Computed values

α-germanium telluride (space group R3m, no. 160), Au at an interstitial site (Au$_{i}$) / DD-RSH-CAM + a hydrogenic model with r2SCAN's band mass (remark: a lower state may be missing; spin-orbit coupling matters here, and is left out; less sure for a partly filled d or f shell; this method missed its lab check) / (0/+1) level relative to the valence band maximum 0.55 eV / donor ionization energy (0/+1) 0.00 eV
methylated a-SiO$_2$ slab modeling SiOCH, bearing 2.8 Si-CH$_3$ groups and 1.4 OH groups per nm², full inhibitor layer of aniline (bound by aniline → C6H6N* + H*, opening a bond of the surface), 1.45 nm² cell, 4.1 molecules per nm² / r2SCAN+rVV10 (remark: one patch of a glass that a learned potential made; sensitive to the site; the slab may have a lower form; this layer may not form) / slab HOMO energy vs. vacuum -5.00 eV / lowest unoccupied level of the slab relative to vacuum -1.34 eV
free-standing SnO monolayer with S at the O site / r2SCAN+rVV10 (remark: the same atoms are lower as another defect; such values missed their lab check) / (+1/+2) level relative to the valence band maximum -0.76 eV / (+1/+2) level's depth below the conduction band minimum 4.18 eV / absolute (+2/+1) transition level (vacuum level = 0) -6.61 eV
amorphous InGaZnO4 (cooled at 270 K/ps), O atom (bonded to 1 In, 1 Ga and 1 Zn at 1.82 to 2.11 Å), defect-free, quenched sample 7 / LAK on r2SCAN geometries (remark: such values missed their lab check; a learned potential made the glass) / C_Q (e²qQ/h) of ¹⁷O 3.69 MHz
the aqueous reaction SiF(OSiH3)3 + NH3 → SiF(NH2)(OSiH3)2 + SiH3(OH), undissociated molecules at 1 mol/L in pure water, no explicit solvent / DLPNO-CCSD(T)/CBS//B3LYP-D4 plus ωB97M-V/SMD solvation (remark: checked against only a few measurements) / ΔG of reaction (25 °C) 46.7 kJ/mol
BF3 adsorbed on 4H-SiC(0001), with one OH on each top Si atom, coverage 1.02 per nm², intact / r2SCAN+rVV10 (remark: not checked against measurements; an idealized termination) / adsorption energy E$_{ads}$ (negative = exothermic) -0.56 eV
amorphous In-Zn-O with In:Zn = 1:3, O atom (bonded to 4 Zn; 3.18 Å from the defect) at interstitial H (charge -1; as a hydroxyl; nearest metals In at 2.4 Å, Zn at 2.5 Å, Zn at 2.6 Å, Zn at 2.8 Å and Zn at 2.9 Å) / r2SCAN meta-GGA (remark: not checked against measurements; a learned potential made the glass; it may ionize in a larger cell; metals trap two of the electrons, and in HSE06 such forms are almost never as stable as charge +1; includes a lasting rearrangement of the glass; without the cell's charged background, about 0.2 eV higher per unit of positive charge; with the core hole its sign may differ) / O 1s XPS binding energy shift (initial-state approximation) referenced to the mean of all O sites in the defect-free film -0.07 eV / change in the atom's initial-state O 1s binding energy on introducing the defect -0.02 eV
amorphous phase of In-Ga-Zn-O with 3:2:1 cation stoichiometry, O atom (bonded to 3 Ga at 1.80 to 1.96 Å), defect-free, quenched sample 2 / r2SCAN with semicore states (remark: such values missed their lab check; a learned potential made the glass) / C_Q (e²qQ/h) of ¹⁷O 4.54 MHz
CaGaGe (space group P63/mmc) / r2SCAN meta-GGA / unit-cell parameter a 4.184 Å / c-axis length 17.529 Å [expt.: a = 4.225, c = 17.315 Å (diffraction)]
clean Ru(0001), reaction [C5H6O2]H* + HfCl4 → [C5H6O2]HfCl3* + HCl at a full inhibitor layer of acetylacetone (enol) (bound by Hacac → C5H7O2* + ½ H2; 2.5 per nm²), 1.57 nm² cell / r2SCAN+rVV10 / q$_B$(reacting O, TS) from Bader charge analysis -1.26 e / q$_B$(reacting H, TS) from Bader charge analysis 0.42 e / q$_B$(reacting Hf, TS) from Bader charge analysis 2.53 e / q$_B$(reacting Cl, TS) from Bader charge analysis -0.41 e
bare (0001) surface of α-Al$_2$O$_3$, reaction Al(SCH3)* + CH3SH(g) → Al(SCH3)2* + H* (on O) at a top Al atom (originally bonded to 3 O), 1.37 nm² cell / ωB97M-V//r2SCAN+rVV10 (remark: not checked against measurements) / reaction energy of the ligand's uptake -2.03 eV
gas-phase dissociative electron attachment e⁻ + ZnMe2 → ZnMe + CH3⁻ / r2SCAN-D4//ωB97X-D3(BJ) (remark: not checked against measurements) / thermodynamic threshold energy at 0 K 3.07 eV
bulk Ga$_2$O$_3$ crystal (space group C2/m), etch reaction 1/2 Ga2O3(s) + 3 HCl(g) + TMEDA(g) → GaCl3(TMEDA)(g) + 1.5 H2O(g) (TMEDA = tetramethylethylenediamine) / rev-vdW-DF2//r2SCAN+rVV10 (remark: only r2SCAN+rVV10 has a lab check's verdict) / overall reaction energy per removed atom -1.68 eV
clean Mo(110), reaction Mo(NtBu)2(NMe2)2 → Mo(NtBu)2(NMe2)* + NMe2* (Mo(NtBu)2(NMe2)2 = bis(tert-butylimido)bis(dimethylamido)molybdenum) at a full inhibitor layer of butanal (bound by butanal → C4H7O* + ½ H2; 5.9 per nm²), 1.54 nm² cell / optB88-vdW//r2SCAN+rVV10 (remark: not checked against measurements; a structure isn't fully relaxed; from a constrained structure, not a true saddle) / E$_{TS}$ relative to the separated reactants 4.10 eV / energy barrier with respect to the adsorbed state 5.03 eV / shift of the transition-state energy by the inhibitor, inhibited less uninhibited surface, each at its best site 8.12 eV
O vacancy near the interface of SiO$_2$ on 4H-SiC, polar (0001)/(000-1) faces, 0.7 Å into the amorphous SiO2 from interface 2, the C face, (000-1), of 4H-SiC against SiO2, at a site bonded to 1 C + 1 Si / HISS (remark: one site in one model; a metastable level in HSE06; the defect moves or rebonds away from this site; the same calculation in HSE06 missed its lab check) / thermodynamic charge-state transition energy (-1/-2) measured from the valence band top of 4H-SiC 3.58 eV
H-covered Si(001)-2×1, reaction SiH4(g) + H* → SiH3* + H2(g) (exchange with a surface group; the two bonds swap partners) at a surface Ge atom next to Si, 2.36 nm² cell / r2SCAN+rVV10 (remark: not checked against measurements) / adsorption energy prior to reaction, negative for binding -0.19 eV / reaction energy ΔE, separated reactants → separated products -0.29 eV / reaction energy ΔE, separated reactants → adsorbed products (before desorption) -0.31 eV / energy required to desorb the gaseous product 0.03 eV
tetragonal lead titanate, As at an interstitial site (As$_{i}$) / r2SCAN meta-GGA / net atomic charge of As from Bader analysis, defect charge state +5 2.21 e / net atomic charge of As from Bader analysis, defect charge state +3 1.80 e / net atomic charge of As from Bader analysis, defect charge state -1 -0.23 e
amorphous In-Ga-Zn oxide (In:Ga:Zn = 2:1:2), Zn atom (bonded to 4 O; 3.14 Å from the defect) at an O vacancy holding one H (charge +1; as H on metal; the missing O was bonded to 2 In, 1 Ga and 1 Zn; nearest metals Zn at 1.9 Å, In at 2.2 Å, Ga at 2.4 Å, In at 2.6 Å and Zn at 3.1 Å) / LAK on r2SCAN geometries (remark: such values missed their lab check; a learned potential made the glass) / QCC C_Q for Zn-67 19.0 MHz
amorphous phase of In-Ga-Zn-O with 4:1:1 cation stoichiometry, O atom (bonded to 3 In and 1 Ga; 2.82 Å from the defect) at an O vacancy holding one H (charge +1; as H on metal; the missing O was bonded to 2 In and 2 Ga; nearest metals Ga at 1.8 Å, Ga at 2.0 Å, In at 2.3 Å, In at 2.4 Å and Ga at 3.4 Å) / r2SCAN meta-GGA (remark: not checked against measurements; a learned potential made the glass; without the cell's charged background, about 0.2 eV higher per unit of positive charge; with the core hole its sign may differ) / O 1s XPS binding energy shift (initial-state approximation) referenced to the mean of all O sites in the defect-free film 0.39 eV / change in the atom's initial-state O 1s binding energy on introducing the defect 0.09 eV
the gas-phase dissociative electron attachment e⁻ + As(iPr)Cl2 → AsCl2 + iPr⁻ / ωB97M-V//ωB97X-D3(BJ) (remark: not checked against measurements) / thermodynamic threshold energy at 0 K 2.79 eV
Si (silicon), substitutional W (W$_{Si}$) / r2SCAN meta-GGA / nearest-neighbor W-Si distance (charge state 0) 2.43 Å / displacement of W from the lattice site in charge state 0 0.09 Å
gaseous TiF3Cl, name: chlorotrifluorotitanium / ωB97X-D3(BJ) / net atomic charge of titanium in the Hirshfeld scheme 0.74 e / partial charge per F atom (Hirshfeld) -0.20 e / net atomic charge of chlorine in the Hirshfeld scheme -0.13 e
the reaction Rh(acac)(CO)2* + O* → Rh(acac)(CO)* + CO2* on Rh(111), acac: acetylacetonate / optB88-vdW//rev-vdW-DF2 (remark: the same calculation in rev-vdW-DF2 missed its lab check; the saddle is only one stage's, and another may be higher; DFT didn't follow the whole path) / reaction barrier referenced to the separately adsorbed reactants 1.23 eV
amorphous HfO2 on amorphous Al2O3, model's 11 O atoms bonded to two Al and one Hf in the amorphous Al2O3 in a stack / PBEsol on HSE06 geometries (remark: atoms' shifts narrowly missed their lab check; one small model of the interface; the band offset between the layers probably has the wrong sign) / average initial-state oxygen 1s core-level binding energy shift with respect to the mean line position within the amorphous HfO$_2$ 0.11 eV / lowest initial-state O 1s BE shift with respect to the average line position inside the a-HfO$_2$ -0.45 eV / maximum O 1s binding-energy shift in the initial-state approximation, referenced to the mean in the amorphous HfO$_2$ interior 0.56 eV